First-principles data

Within r2SCAN+SOC, AuCu [Pmmn] (remark: doubtful: it relaxed to a cell whose proportions differ from the given one's by over 8%) is found to have a volume per atom of 15 Å³ per atom. When AuCu (P4/mmm) is measured, the volume is 14.39 Å³/atom (diffraction). ordered Mg0.8Zn0.2S0.4Se0.6 [Imm2] (under biaxial strain of +1.5% in the (001) plane) was studied in GGA-PBEsol, where its volume per atom equals 24 Å³ per atom. wurtzite ZnS [P63mc] (under biaxial strain of +2% in the (10-10) plane) was studied in Stillinger-Weber (force field), where its volume per atom equals 20 Å³ per atom. In the lab, unstrained ZnS (P63mc) shows a volume of 19.81 Å³/atom (diffraction). Within GGA-PBEsol, rutile-type IrO2 (-3% [001] uniaxial strain) is found to have a volume per atom of 10 Å³ per atom. As measured, unstrained IrO2 (P42/mnm) has a volume of 10.68 Å³/atom (diffraction). CsTlBr2 [R-3m] was studied in r²SCAN, where its volume per atom equals 43 Å³ per atom. Within MS0, La2NiZn [Amm2] (under biaxial strain of +1.5% in the (001) plane) is found to have a volume per atom of 25 Å³ per atom. Within HISS, Ba2ZnCuAl6 [R-3m] is found to have a volume per atom of 23 Å³ per atom. Within GGA-PBEsol, FeTe [P63/mmc] is found to have a volume per atom of 17 Å³ per atom. In the lab, FeTe (P63/mmc) shows a volume of 17.67 Å³/atom (diffraction). Within HSE06, AuAgSn [Imm2] (remark: doubtful: it relaxed to a cell whose proportions differ from the given one's by over 8%) is found to have a volume per atom of 21 Å³ per atom. Within r2SCAN+rVV10, BeSe [P4/nmm] is found to have a volume per atom of 19 Å³ per atom. Within PET-MAD-S 1.6 (machine-learned potential), La4Se3O4 [Amm2] (under biaxial strain of -2.4% in the (010) plane) is found to have a volume per atom of 20 Å³ per atom. In the lab, unstrained La4Se3O4 (Amm2) shows a volume of 21.19 Å³/atom (diffraction). Within BLYP, Heusler ScCu2In [Fm-3m] is found to have a volume per atom of 17 Å³ per atom. In the lab, it shows a volume of 16.09 Å³/atom (diffraction). KInS [P21/m] was studied in mBEEF, where its volume per atom equals 32 Å³ per atom. Cs2AuH5 [I4mm] was studied in GGA-PBEsol, where its volume per atom equals 22 Å³ per atom. Within r²SCAN, InGa2P3 [I-4m2] (at p = 8 GPa) is found to have a volume per atom of 20 Å³ per atom. Nb4Mo [I4/m] was studied in r²SCAN, where its volume per atom equals 17 Å³ per atom. AlNbO4 [F-43m] was studied in BLYP, where its volume per atom equals 24 Å³ per atom. Within LDA, CoPtSi4 [P4/mmm] (at p = 3 GPa) is found to have a volume per atom of 14 Å³ per atom. Within PET-MAD-S 1.6+D3(BJ) (machine-learned potential), orthorhombic InVO4 (under biaxial strain of +0.75% in the (100) plane) is found to have a volume per atom of 14 Å³ per atom. Measurements on unstrained InVO4 (Cmcm) find a volume of 13.53 Å³/atom (diffraction). Within HSE06, CsN3 [P4/mmm] is found to have a volume per atom of 23 Å³ per atom. Within HSE06, Ti2MoNi [Cmmm] is found to have a volume per atom of 15 Å³ per atom. Within LDA, SiS2 [P42/nmc] is found to have a volume per atom of 20 Å³ per atom. When SiS2 (I-42d) is measured, the volume is 21.34 Å³/atom (diffraction). Within r²SCAN, La4IrIn3 [Pmm2] is found to have a volume per atom of 31 Å³ per atom. Within GGA-PBEsol, ordered Ti2CoAl2.5Ga0.5 [I4/mmm] is found to have a volume per atom of 14 Å³ per atom.